Computed values

- CaIn2O4 (space group Fd-3m): HSE06+BSE refractive index at 589 nm with excitons 2.050
- Mg2SiO4 (space group P-3m1), -2.4% uniaxial strain along [1-100]: HSE06+BSE refractive index at 589 nm with excitons 1.752 [expt.: unstrained Mg2SiO4 (olivine): refractive index = 1.651 (at 589 nm, mean index)]
- LuAsO4 (space group I41/a): HSE06+BSE refractive index at 589 nm with excitons 2.003
- rock-salt ZnO (space group Fm-3m): G0W0+BSE refractive index at 589 nm with excitons 2.174 [expt.: ZnO (zincite, P63mc): refractive index = 2.013 (at 589 nm)]
- calcium tin oxide CaSn2O5 (space group Cmcm): HSE06+BSE refractive index at 589 nm with excitons 1.974
- SnSi3O8 (space group Pmmm), on the lattice of GeSi3O8: HSE06+BSE refractive index at 589 nm with excitons 1.845
- Tl2H2I3Br (space group Fmm2), +1% biaxial strain in the (001) plane: HSE06+BSE refractive index at 589 nm with excitons 2.614
- Sr3Sc2O5Te (space group P4/mmm): HSE06+BSE refractive index at 589 nm with excitons 2.340
- wurtzite AlN, +4.5% shear strain between [1-100] and [11-20]: HSE06+BSE refractive index at 589 nm with excitons 2.213 [expt.: unstrained AlN (P63mc): refractive index = 2.11 (at 1550 nm, 300 K)]
- barium calcium zirconium oxide BaCaZr2O6 (space group Imm2): HSE06+BSE refractive index at 589 nm with excitons 2.211
- 3C-SiC (space group F-43m), +0.75% shear strain between [110] and [001]: HSE06+BSE refractive index at 589 nm with excitons 2.741 [expt.: unstrained SiC (3C (β), F-43m): refractive index = 2.63 (at 671 nm, approximate)]
- hafnium zirconium oxide Hf3ZrO8 (space group P-4m2), -2.25% biaxial strain in the (100) plane: HSE06+BSE refractive index at 589 nm with excitons 2.288
- BeAl2SiN4 (space group I-42m): HSE06+BSE refractive index at 589 nm with excitons 2.155
- Mg2OS (space group Pmmn): HSE06+BSE refractive index at 589 nm with excitons 2.285
- lutetium bismuth oxide LuBiO3 (space group R-3): HSE06+BSE refractive index at 589 nm with excitons 2.397
- zinc-blende MgSe: HSE06+BSE refractive index at 589 nm with excitons 2.450 [expt.: MgSe (phase not stated): refractive index = 2.42 (at 589 nm)]
- CuCNSe (space group R3m): HSE06+BSE refractive index at 589 nm with excitons 2.419
- MgO (space group P3m1): HSE06+BSE refractive index at 589 nm with excitons 1.792 [expt.: MgO (Fm-3m): refractive index = 1.736 (mean index)]
- magnesium telluride MgTe (space group F-43m): G0W0+BSE refractive index at 589 nm with excitons 2.466
- scandium gallium aluminum nitride ScGaAl2N4 (space group P-42m), +1.5% biaxial strain in the (001) plane: HSE06+BSE refractive index at 589 nm with excitons 2.431
- Mg2GeO4 (space group Fddd): HSE06+BSE refractive index at 589 nm with excitons 1.855 [expt.: Mg2GeO4 (Fd-3m): refractive index = 1.769 (powder, at 589 nm, grain immersion in white light)]
- Be6S5O (space group P31m), +1.6% biaxial strain in the (0001) plane: HSE06+BSE refractive index at 589 nm with excitons 2.418
- KRbCdSnCl6 (space group R3): HSE06+BSE refractive index at 589 nm with excitons 2.196
- Mg2BrI3 (space group Pm), +3% uniaxial strain along [010]: HSE06+BSE refractive index at 589 nm with excitons 2.209
- cesium lithium zinc sulfide CsLiZnS2 (space group I-4m2): HSE06+BSE refractive index at 589 nm with excitons 2.315
- Zn3SSe2 (space group I-4m2): G0W0+BSE refractive index at 589 nm with excitons 2.734
- YInSbAsO8 (space group I-4m2): HSE06+BSE refractive index at 589 nm with excitons 2.029
- YHBrI (space group P63mc), -2% uniaxial strain along [0001]: HSE06+BSE refractive index at 589 nm with excitons 2.480
- wolframite-type GaTaO4 (space group P2/c): HSE06+BSE refractive index at 589 nm with excitons 2.265
- Ba2SrCl6 (space group P-62m), +1.5% shear strain between [1-100] and [0001]: HSE06+BSE refractive index at 589 nm with excitons 1.963
- Ga2S2Se (space group I41md): HSE06+BSE refractive index at 589 nm with excitons 2.530
- hafnium tin oxide HfSnO4 (space group I41/amd): G0W0+BSE refractive index at 589 nm with excitons 2.088